Task: estimate the r2SCAN+rVV10 result for cubic MgCd₃S₄ in P4̄3m.
Answer: density 4.17 g/cm^3, energy relative to the most stable decomposition products 17 meV atom⁻¹ and cohesive energy 3.26 eV atom⁻¹

Q: What does HSE06+D3 give for tetragonal Ag₂CdGeTe₄ in I4̄?
A: The ΔH_f is -0.16 eV atom⁻¹.

Task: estimate the DFT-LDA result for tetragonal ScNi₄P₂ in P4₂/mnm.
Answer: magnetic moment per atom 0.00 μ_B/atom

Task: estimate the a fit to the RPA's screening (on r2SCAN's bands) result for tetragonal Ti₂SnO₆ in P4₂/mnm.
Answer: screening parameter 1.42 Å⁻¹

Q: What does DFT (r2SCAN) give for orthorhombic Zr₇Pt₁₀H in Cmce (non-spin-polarized)?
A: The cell volume per atom is 17.3 Å3/atom.

Q: What does DFT (r2SCAN) give for the (010) surface of BaAl2Te2Se2 in Cccm?
A: The surface energy per unit area is 0.30 J/m2.

Q: What does r2SCAN+rVV10 give for MgPdZn2 in Fm-3m?
A: The magnetic moment per atom is 0.00 μ_B/atom.

Task: estimate the r2SCAN+rVV10 result for spinel Y₂CdSe₄.
Answer: ΔH_f -1.77 eV atom⁻¹

Task: estimate the DFT (r2SCAN) result for the orthorhombic Ca₂Rh₃Si₅(121) surface in Ibam.
Answer: surface energy per unit area 1.36 J/m2

Q: What does hybrid DFT (HSE06) give for Cu3GaTe4 in I-42m?
A: The computed energy band gap is 0.00 eV.

Task: estimate the r2SCAN+rVV10 result for hexagonal Ta₃Te₄ in P6₃/m.
Answer: cell volume per atom 25.7 Å3/atom

Q: What does DFT (r2SCAN) give for the (131) surface of CeCu2Si in Cmcm?
A: The r2SCAN molecular adsorption energy of H₂ is -0.16 eV.

Q: What does hybrid DFT (HSE06) give for triclinic DyCuW₂O₈ in P1̄ (remark: 4f levels left out)?
A: The computed energy band gap is 2.34 eV.

Q: What does the study of a defect (r2SCAN, against HSE06's band edges) give for interstitial O in AgCu2AsS4 in I-42m?
A: The defect formation enthalpy at mid-gap E_F under the growth conditions most favourable to the defect is 1.63 eV and the formation energy of the interstitial with the Fermi level at midgap, referenced to the pure element is -0.14 eV.

Q: What does r2SCAN+rVV10 give for hexagonal Y₄InN₃ in P6₃/mmc?
A: The cell volume per atom is 17.7 Å3/atom.

Q: What does DFT (r2SCAN) give for interstitial Mg in Ga2BiP in I-42d?
A: The change in the cell's net magnetic moment due to a single magnesium interstitial is 0.00 μ_B.

Q: What does a calculation of the electrons' pair interaction (RPA screening on LDA's bands, with Morel-Anderson retardation) give for eta-carbide-type Zr₄Pd₂O?
A: The Coulomb pseudopotential μ* for a phonon energy of 25 meV is 0.17.

Q: What does r2SCAN+rVV10 give for the orthorhombic Au₃Pb₂(001) surface in Fdd2?
A: The surface energy per unit area is 0.82 J/m2.

Q: What does DFT (r2SCAN) give for tetragonal LiTi₇Al₂₄ in P4/mmm?
A: The cell volume per atom is 15.7 Å3/atom.

Q: What does r2SCAN+rVV10 give for monoclinic Ag₂CdSnSe₂S₂ in Pc?
A: The cell volume per atom is 25.8 Å3/atom.

Task: estimate the r2SCAN+rVV10 result for interstitial sulfur in tetragonal HgCdTe₂ in P4̄m2.
Answer: S binding energy (one added atom) -0.87 eV, excess volume of the cell with one added S atom over the pristine cell 7.6 Å3 and change in the cell's net magnetic moment due to a single sulfur interstitial 0.00 μ_B

Task: estimate the r2SCAN+rVV10 result for orthorhombic Ni₂Ir in Immm.
Answer: magnetic moment per atom 0.80 μ_B/atom

Q: What does DFT (r2SCAN) give for the orthorhombic Pt₃₁HfS₃₂(101) surface in Imm2?
A: The surface energy per unit area is 1.11 J/m2.

Q: What does DFT (r2SCAN) give for C15 ScAl2 in Fd-3m?
A: The magnetic moment per atom is 0.00 μ_B/atom.

Task: estimate the hybrid DFT (HSE06) result for triclinic Al₂₄TiB₇N₃₂ in P1.
Answer: computed energy band gap 2.65 eV

Task: estimate the DFT (r2SCAN) result for cubic sodium selenoantimonate in I4̄3m.
Answer: density 3.99 g/cm^3, energy relative to the most stable decomposition products -5 meV atom⁻¹ and cohesive energy 2.87 eV atom⁻¹

Task: estimate the derived from HSE06, and from the study of doping limits (r2SCAN, against HSE06's band edges) result for ErAsTe in Pnma.
Answer: energy difference between the n-type and p-type doping limits 1.27 eV

Q: What does hybrid DFT (HSE06) give for monoclinic CaH₂P₂O₇ (calcium acid pyrophosphate) in C2/c?
A: The computed energy band gap is 7.70 eV.

Task: estimate the DFT (r2SCAN) result for the orthorhombic Ca₃AuN(100) surface in Pnma.
Answer: surface energy per unit area 0.77 J/m2

Q: What does r2SCAN+rVV10 give for triclinic BiTeSe₃ in P1?
A: The density is 5.96 g/cm^3, the energy relative to the most stable decomposition products is 71 meV atom⁻¹ and the cohesive energy is 2.79 eV atom⁻¹.

Q: What does the study of a defect (r2SCAN, against HSE06's band edges) give for interstitial silver in chalcopyrite copper indium diselenide?
A: The defect formation enthalpy at mid-gap E_F under the growth conditions most favourable to the defect is 1.15 eV and the formation energy of the interstitial with the Fermi level at midgap, referenced to the pure element is 1.15 eV.

As measured, Al6C3N2 (R-3m) has a volume of 11.08 Å³/atom (diffraction).
Q: What does hybrid DFT (HSE06) give for rhombohedral Al₆C₃N₂ in R3̄m?
A: The cell volume per atom is 11.2 Å3/atom.